With r²SCAN, we obtain for the indium niobium fluoride InNbF6 (space group R-3) a formation energy of -3.00 eV atom⁻¹.
Calculations on BaAgP (space group P-6m2) with r²SCAN yield a formation energy of -0.87 eV atom⁻¹.
Calculations on the silver manganese fluoride AgMnF3 (space group Fddd) with r2SCAN+U yield a formation energy of -2.17 eV atom⁻¹.
With PBE, we obtain for KUO2(AsO4) (space group Cmme) a formation energy of -2.27 eV atom⁻¹.
With PBE, we obtain for L12 Co3Pt a formation energy of -0.05 eV atom⁻¹.
Calculations on NaCaCuFeO4 (space group Pmmm) with r2SCAN+U yield a formation energy of -1.78 eV atom⁻¹.
Calculations on the radium cerium oxide RaCeO3 (space group Imma) with r²SCAN yield a formation energy of -3.37 eV atom⁻¹.
Calculations on the Ti-Fe-Al compound TiFe5Al2 (space group I4_1/amd) with r²SCAN yield a formation energy of -0.20 eV atom⁻¹.
Calculations on the La-Au-Pb-Sn compound La3Au3PbSn2 (space group P6_3mc) with r²SCAN yield a formation energy of -0.91 eV atom⁻¹.
Calculations on BiBr3 (space group C2/m) with PBE yield a formation energy of -0.77 eV atom⁻¹. Experimentally, BiBr3 (P21/c) has a formation enthalpy of -66 kcal/mol (298 K).
With PBE, we obtain for the Cs-Au-Sn compound Cs5AuSn4 (space group I-4) a formation energy of -0.30 eV atom⁻¹.
Calculations on the Li-Al compound Li6Al (space group R-3m) with PBE yield a formation energy of -0.06 eV atom⁻¹.
With r²SCAN, we obtain for Hf4GaC3 (space group P3m1) a formation energy of -0.96 eV atom⁻¹.
With r2SCAN+rVV10, we obtain for the cesium gallium tin telluride CsGaSnTe4 (space group P2) a formation energy of -0.51 eV atom⁻¹.
Calculations on potassium metaarsenite (KAsO2) (space group Ibam) with r²SCAN yield a formation energy of -1.63 eV atom⁻¹.
Calculations on the zirconium titanium sulfide ZrTi2S6 (space group P-31m) with optB86b-vdW yield a formation energy of -1.46 eV atom⁻¹.
With r²SCAN, we obtain for Li4Ca3Si2N6 (space group C2/m) a formation energy of -1.16 eV atom⁻¹.
With PBE, we obtain for Li2Ni3S4 (space group Fmmm) a formation energy of -0.62 eV atom⁻¹.
Calculations on VPt3 (space group Pm-3m) with r²SCAN yield a formation energy of -0.52 eV atom⁻¹. Measurements on VPt3 (I4/mmm) find a formation enthalpy of -110 kJ/mol (direct synthesis calorimetry at 1473 K).
Calculations on MgCd2ZnPo4 (space group I-42m) with r2SCAN+rVV10 yield a formation energy of -0.39 eV atom⁻¹.
Calculations on the thallium scandium fluoride TlScF4 (space group C2/c) with r2SCAN+rVV10 yield a formation energy of -3.53 eV atom⁻¹.
With PBE, we obtain for the potassium platinum arsenide K2PtAs2 (space group Cmcm) (without spin polarization) a formation energy of -0.36 eV atom⁻¹.
Calculations on AgSbP2Se6 (space group P-31c) with r2SCAN+rVV10 yield a formation energy of -0.18 eV atom⁻¹.
Calculations on the zirconium tantalum carbide Zr2TaC3 (space group C2/m) with PBE yield a formation energy of -0.81 eV atom⁻¹.
With r2SCAN+U, we obtain for the sodium vanadium fluoride NaVF3 (space group R3c) a formation energy of -3.00 eV atom⁻¹.
Calculations on the beryllium aluminum carbide Be3AlC2 (space group P6_3/mmc) with r²SCAN yield a formation energy of -0.23 eV atom⁻¹.
With r²SCAN, we obtain for BaIr2GeSi (space group P4/nmm) a formation energy of -0.80 eV atom⁻¹.
With r²SCAN, we obtain for La5AgTi2O7S5 (space group Pnma) a formation energy of -2.98 eV atom⁻¹.
Calculations on Na2BaVO4F (space group I4/mcm) with r²SCAN yield a formation energy of -2.85 eV atom⁻¹.
Calculations on EuPt4Ge2 (space group Cmmm) with r²SCAN yield a formation energy of -0.65 eV atom⁻¹.
With r2SCAN0, we obtain for the rubidium thallium aluminum fluoride RbTl2AlF6 (space group Fm-3m) a formation energy of -3.00 eV atom⁻¹.
Calculations on the sodium manganese fluoride NaMn2F6 (space group C2) with r2SCAN+U yield a formation energy of -2.88 eV atom⁻¹.